At the EAM (force field) level, CoPt₃Al₆ (space group P3m1) ((0001) plane strained biaxially by +2.4%) shows a volume of 16.4 Å³ per atom.
According to LDA, ordered PbGe₁.₅Si₃.₅ (space group Cm) has a volume of 22.3 Å³ per atom.
At the PET-OMAD-S+D3(BJ) (machine-learned potential) level, In₂Al₂SbPAs₂ (space group P1) (P1 ordering, 67% unlike pairs) shows a volume of 25.2 Å³ per atom.
According to r2SCAN+rVV10, Ge₃C (space group P-3m1) has a volume of 17.5 Å³ per atom.
At the PBEsol level, Nb₃VO₈ (space group Cmmm) (uniaxially strained by -2% along [010]) (remark: not the ground state) shows a volume of 11.1 Å³ per atom.
At the RPBE level, ordered In₀.₅Al₀.₅Sb (space group P3m1) shows a volume of 34.4 Å³ per atom.
According to PET-MAD-S 1.6 (machine-learned potential), erniggliite (Tl₂As₂SnS₆) has a volume of 26.1 Å³ per atom. Experimentally, it has a volume of 25.17 Å³/atom (diffraction).
According to PBE, NbTi2Si6 (space group C222) (-1.5% uniaxial strain along [010]) has a volume of 14.2 Å³ per atom.
According to PBEsol, ordered CdS₀.₅Te₀.₅ (space group P3m1) ((0001) plane strained biaxially by +1.5%) has a volume of 29.5 Å³ per atom.
At the PBE level, Nb₃CN₂ (space group Pmmn) ((001) plane strained biaxially by -2%) shows a volume of 10.7 Å³ per atom.
According to EAM (force field), CoPd₂Ni (space group Cm) has a volume of 13.1 Å³ per atom.
According to PET-OMAD-S+D3(BJ) (machine-learned potential), CsLiS (space group P6₃/mmc) has a volume of 25.0 Å³ per atom.
According to PET-OMat-S (machine-learned potential), ZrTi₂N₃ (space group P-3m1) (P3m1 ordering, 17% unlike pairs) has a volume of 10.5 Å³ per atom.
At the PBE level, zinc-blende CdS (space group F-43m) (at 8 GPa) shows a volume of 23.3 Å³ per atom. In experiments on CdS (F-43m) at ambient pressure, the volume is 24.81 Å³/atom (diffraction).
At the r2SCAN level, TiNiGePb (space group Pmn2₁) shows a volume of 18.4 Å³ per atom.
According to r2SCAN, LuCu4Al8 (space group I4/mmm) has a volume of 14.8 Å³ per atom.
At the GFN1-xTB (tight binding) level, ordered Sn₀.₂₅Ge₀.₃₇₅Si₀.₃₇₅ (space group Cm) shows a volume of 25.1 Å³ per atom.
According to PBE, CuMnO2 (space group P4/mmm) has a volume of 10.5 Å³ per atom. In the lab, CuMnO2 (C2/m) shows a volume of 11.38 Å³/atom (diffraction).
At the PBE+D3(BJ) level, Sb2S3 (space group R-3m) (-1% biaxial strain in the (0001) plane) shows a volume of 23.4 Å³ per atom. In experiments on unstrained Sb2S3 (Pnma), the volume is 24.38 Å³/atom (293 K, diffraction).
According to SevenNet-0 (machine-learned potential), TaNbO₅ (space group I4mm) has a volume of 19.5 Å³ per atom.
According to PET-OMat-S (machine-learned potential), AuSn₂Sb₂ (space group C222) (uniaxially strained by -1.5% along [100]) has a volume of 26.7 Å³ per atom.
According to LDA, ordered SnS₁.₂₅Se₀.₇₅ (space group R3m) (uniaxially strained by -1.5% along [1-100]) has a volume of 23.4 Å³ per atom.
At the rigid-ion Morse (force field) level, SiO2 (space group I-4) (remark: doubtful) shows a volume of 16.0 Å³ per atom. In experiments on SiO2 (P3221), the volume is 12.55 Å³/atom (diffraction).
According to PBE, Si₆C₅Ge (space group P31m) has a volume of 11.9 Å³ per atom.
According to PBE, NbWV₂O₈ (space group P2/m) has a volume of 11.0 Å³ per atom.
At the r2SCAN level, Ba₂ScNbO₆ (space group P4/mmm) (7.5 GPa) shows a volume of 13.4 Å³ per atom.
At the r2SCAN level, Ti₄NbN₅ (space group I4/m) ((001) plane strained biaxially by -3%) shows a volume of 9.3 Å³ per atom.
According to EAM (force field), PdAuAg6 (space group P4/mmm) (-1% uniaxial strain along [001]) has a volume of 16.6 Å³ per atom.
According to r2SCAN, HfSnO4 (space group Cmmm) has a volume of 12.3 Å³ per atom.
According to PBEsol, ScTaIn₂ (space group Cmmm) has a volume of 19.9 Å³ per atom.
At the PBE level, ordered NiGe₀.₂₅Si₀.₇₅ (space group R3) shows a volume of 12.0 Å³ per atom.
According to PBE, MgMnSe₂ (space group Cm) has a volume of 26.4 Å³ per atom.